{"formula": "Rb3TaO8", "sg": "I-42m", "case": "on the lattice of Cs3TaO8", "xc": "GGA-PBEsol", "mean nearest-neighbour distance [Å]": 1.904, "average distance from the Rb site to the atoms in its nearest-neighbour shell [Å]": 3.182}
{"formula": "C₃PbSi₃Sn", "sg": "P3m1", "case": "+1.5% uniaxial strain along [11-20]", "xc": "rev-vdW-DF2", "longitudinal stress in uniaxial tension (+) or compression (−) [GPa]": 2.903}
{"formula": "GaAlPAs", "sg": "Pmm2", "case": "-2.4% uniaxial strain along [010]", "xc": "GGA-PBEsol", "softest optical mode frequency at q = 0 (negative if unstable) [cm^-1]": 92.69}
{"formula": "NiSi2", "sg": "Fm-3m", "measured": "volume = 13.17 Å³/atom (diffraction)", "xc": "LAK", "volume per atom [Å³/atom]": 13.3}
{"formula": "Co₄Eu₇Ga₁₂In", "sg": "P4/m", "xc": "PBE+U", "net magnetization [Bohr magnetons per atom]": 2.11}
{"formula": "SnGe4Pb", "sg": "P3m1", "xc": "GGA-PBE", "remark": "doubtful: it includes the strain energy of another functional's geometry", "ΔH_f [eV per atom]": 0.13}
{"formula": "BrFePRb", "sg": "Cc", "xc": "GGA-PBE", "remark": "doubtful; without LO-TO splitting", "top zone-centre optical mode [cm^-1]": 464}
{"formula": "defect chalcopyrite zinc indium selenide", "measured": "volume = 26.60 Å³/atom (diffraction)", "xc": "GGA-PBEsol", "volume per atom [Å³/atom]": 26.3}